DFT results

According to r2SCAN+rVV10, Pb2PdF6 (Cmce) has a density of 7.32 g/cm³, an energy above competing phases of 5 meV/atom and a cohesive energy of 3.97 eV/atom.
At the PBE level, TbRbTe2 (#194) (remark: 4f levels left out) shows a calculated least direct gap of 2.11 eV.
At the r2SCAN level, VMnAs (F-43m) shows a largest atomic moment of 2.81 μB, a magnetisation of 0.24 T and a size of the spin polarisation at Fermi level of 79 %.
At the PBEsol level, CdAg4Ca4 (#139) shows a density of 4.93 g/cm³ and a states at Fermi level of 0.51 per eV per atom.
According to HSE06, B2O2NH (#9) has a calculated band gap of 6.8 eV.
According to r2SCAN, Zr2Hf5Lu2C (#164) has a formation energy of -0.1 eV per atom.
At the r2SCAN+U level, Sr2FeSnO6 (I4/m) shows a largest atomic moment of 3.41 μB, a magnetisation of 0.38 T, a size of the spin polarisation at Fermi level of 100 % and a lead of parallel spins over the best other order of 15 meV per magnetic atom.
According to HSEsol, RhAuRb2Cl6 (#225) has a formation energy of -1.2 eV per atom.
According to r2SCAN+rVV10, NbS2 (#187) has a magnetic moment of 0.3 μB per atom.
At the HSEsol level, BiLiBr6 (#149) shows a calculated least direct gap of 1.29 eV and a density of 4.40 g/cm³.
According to r2SCAN, Mo3S4 (Fmm2) (no spin) has a volume of 19 Å³ per atom. Measurements on Mo3S4 (R-3) find a volume of 18.99 Å³/atom (diffraction).
According to r2SCAN, W2ScRbO8 (#164) has a volume of 19 Å³ per atom.
According to HSE06, Li2MgTiO4 (P4122) has a calculated least direct gap of 5.06 eV.
According to r2SCAN, TcLaN3 (#15) has a volume of 16 Å³ per atom.
At the r2SCAN level, ZnTh2 (#140) shows a volume of 27 Å³ per atom. In the lab, ZnTh2 (I4/mcm) shows a volume of 27.15 Å³/atom (diffraction).
At the r2SCAN level, InAgTe2 (#227) shows a density of 7.29 g/cm³, an energy above competing phases of 113 meV/atom, a cohesive energy of 2.71 eV/atom and a states at Fermi level of 0.55 per eV per atom. In the lab, InAgTe2 (I-42d) shows a cohesive energy of 2.68 eV per atom (heat of atomization). In the lab, InAgTe2 (chalcopyrite, I-42d) shows a density of 6.12 g/cm³ (X-ray).
At the LDA level, CuBiSeCl2 (#62) (compare: mixture) shows a volume in LDA of 21.52 Å³ per atom and a formation energy in LDA of -0.690 eV per atom.
According to r2SCAN+U, Sr2Co2O5 (Cmcm) has a magnetic moment of 0.0 μB per atom.
At the r2SCAN level, NaYS2 (R-3m) shows a density of 3.23 g/cm³, an energy above competing phases of -163 meV/atom and a cohesive energy of 4.92 eV/atom.
At the r2SCAN+U level, VCaRb2F6 (#225) (remark: the magnetic order is undecided) shows a largest atomic moment of 2.27 μB, a magnetisation of 0.22 T and a lead of parallel spins over the best other order of 0.0 meV per magnetic atom.
At the r2SCAN+U level, TiAlAc2O6 (#139) shows a largest atomic moment of 0.67 μB, a magnetisation of 0.00 T and a lead of parallel spins over the best other order of -9.6 meV per magnetic atom.
According to HSE06, magnesite (MgCO3) (R-3c) has a calculated least direct gap of 7.69 eV.
At the r2SCAN level, IrP3H3 (#12) shows a density of 5.64 g/cm³, an energy above competing phases of 94 meV/atom and a cohesive energy of 3.80 eV/atom.
At the r2SCAN level, Mo2Nb2Sr3BaO12 (#155) shows a magnetic moment of 0.0 μB per atom.